Simulation summary

Calculations on monoclinic MgNa4Ge2Se6 (C2) with r2SCAN+rVV10 yield a ΔEf of -1.04 eV per atom.
With DFT-PBEsol, we obtain for B2 rhodium aluminide a ΔEf of -1.09 eV per atom. Measurements on RhAl (Pm-3m) find a formation enthalpy of -212.7 kJ/mol (powder, direct synthesis calorimetry).
Calculations on cubic Pb3Ca (Pm-3m) with r2SCAN+rVV10 yield a ΔEf of -0.41 eV per atom.
With r2SCAN+rVV10, we obtain for Na2Zr4Au3 (I4/mmm) a ΔEf of -0.36 eV per atom.
With r2SCAN+rVV10, we obtain for monoclinic CaCs2Br6 (P2/m) a ΔEf of -1.71 eV per atom.
With DFT-r2SCAN, we obtain for tetragonal Ni2CaSi2 (I4/mmm) a ΔEf of -0.65 eV per atom.
Calculations on β-germanium diselenide (P21/c) with optB86b-vdW yield a ΔEf of -0.21 eV per atom. Experiment gives it a formation enthalpy of -102 kJ/mol, or -0.353 eV per atom (by combustion calorimetry in fluorine).
With DFT-r2SCAN, we obtain for orthorhombic BeHf (Cmcm) a ΔEf of -0.10 eV per atom.
With DFT-r2SCAN, we obtain for orthorhombic PtMg2O4 (Imma) a ΔEf of -2.00 eV per atom.
With DFT-PBE, we obtain for ZrVGe (P4/nmm) a ΔEf of -0.68 eV per atom.
Calculations on orthorhombic AlGaCu6 (Pmm2) with DFT-r2SCAN yield a ΔEf of -0.15 eV per atom.
With r2SCAN+rVV10, we obtain for orthorhombic KSi3P3 (Cmc21) (ISPIN = 1) a ΔEf of -0.36 eV per atom.
Calculations on orthorhombic Nb4TlRb3N8 (P212121) with DFT-r2SCAN yield a ΔEf of -0.90 eV per atom.
Calculations on AcPt2Si2 (I4/mmm) with DFT-r2SCAN yield a ΔEf of -1.09 eV per atom.
Calculations on orthorhombic Be4Te3Se (Pmn21) with DFT-HSE06 yield a ΔEf of -0.59 eV per atom.
With optB86b-vdW, we obtain for orthorhombic ZrSe4I (Cmc21) a ΔEf of -0.62 eV per atom.